Compound  Space group  System  Theory  Result  expt.
TlO4Cl  F-43m  -  DFT-PBE  V/N 19.8 A^3/atom  volume 18.36 Å³/atom (diffraction)
NiCoSi$_4$  R$\bar{3}$m  fixed RuCoSi$_4$ cell  DFT (LDA)  density of states within about 0.2 eV of the Fermi energy 0.219 states/eV per atom  -
Fe$_2$Ni$_3$  I4/mmm  -  DFT-PBE  unit-cell parameter a 2.510 Å; unit cell dimension c 17.79 Å; density 8.530 g/cm³; nearest-neighbor distance averaged over all atoms 2.509 Å  -
SnO$_2$  P3$_1$21  -  DFT-HSE06  theoretical min. direct gap 3.351 eV  SnO2 (tetragonal, P42/mnm): band gap 3.6 eV
CoSO$_4$  Pnma  -  PBE+U  highest spin magnetic moment among all atomic sites 2.760 μ_B  ordered moment 3.2 μB (β, powder, for Co, non-collinear antiferromagnetic state, low temperature, neutron diffraction)
Cd3SSeTe  P3m1, trigonal  -  DFT-PBE  bulk modulus B$_0$ 43 GPa  -
PtSeTe  P3m1  -  rev-vdW-DF2  c$_{13}$ 36.63 GPa; c$_{33}$ 52.10 GPa; c$_{44}$ 30.65 GPa; Hill-averaged Poisson ratio 0.261; polycrystalline longitudinal elastic wave velocity v$_l$ 3.304 km/s; polycrystalline transverse sound velocity 1.879 km/s  -
In$_2$PBr  R3m  -  PBE+D3(BJ)  ΔE$_f$ -0.23 eV per atom  -
CuZnSn$_2$O$_6$  R3  at 4 GPa  DFT-HSE06  theoretical band gap E$_g$ 0.00 eV  -
L12 ThRh$_3$  -  -  r2SCAN+SOC  ΔE$_f$ -0.75 eV per atom  formation enthalpy -241 kJ/mol (high-temperature direct synthesis calorimetry)
BaVS$_3$  P6$_3$/mmc  -  DFT-PBEsol  density of states within about 0.2 eV of the Fermi energy 0.721 states/eV per atom; degree of spin polarisation around E$_F$ 81.44 %; highest spin magnetic moment among all atomic sites 0.719 μ_B  -
WMoS$_4$  -  sheet, uniaxial strain of +3% in the sheet plane, transverse to the shortest primitive vector  TPSS  ionization potential (IP) 5.83 eV  -